Q: What does DFT (PBEsol) give for LaYO3 (P3m1) (-0.5% biaxial strain in the (10-10) plane)?
A: The energy relative to the unstrained structure is 0.291 meV per atom and the average of the two in-plane principal stresses (tension taken as positive) is -0.532 GPa.

Q: What does DFT (r2SCAN) give for ZrTa2C3 (P21/m) (-1% uniaxial strain along [001])?
A: The atomic volume is 11.6 Å³/atom.

Q: What does DFT (LDA) give for Ti3IrSi4 (No. 6) (-0.75% strain applied along the [100] axis)?
A: The atomic volume is 13.8 Å³/atom.

Task: estimate the DFT (PBEsol) result for SnPb3Te4 (No. 221) (remark: without LO-TO splitting).
Answer: highest phonon wavenumber at q = 0 (without LO–TO splitting) 86 cm^-1
Measurements on Sn0.25Pb0.75Te (alloy, Fm-3m) find a highest zone-centre phonon of 35.7 cm⁻¹ (film, 300 K, infrared reflectivity).